DFT results

We ran PBE+D3 on AlOCl (Pmmn) and found that its volume is 15.1 Å³/atom. Experiment gives AlOCl (Pmmn) a volume of 16.71 Å³/atom (diffraction).